First-principles data

According to PBE, rhombohedral InAlSb2 (R3m, No. 160) has a formation energy per atom of -0.13 eV per atom. As measured, Al2Se3 (Cc) has a volume of 24.63 Å³/atom (diffraction). According to r2SCAN, rhombohedral Al2Se3 (R3, No. 146) has a cell volume per atom of 25.0 Å^3/atom.